- Ga (space group Pa-3): r2SCAN+D3(BJ) volume 17.9 Å³/atom; vs measured: Ga (Cmcm): volume 18.68 Å³/atom (257 K, diffraction)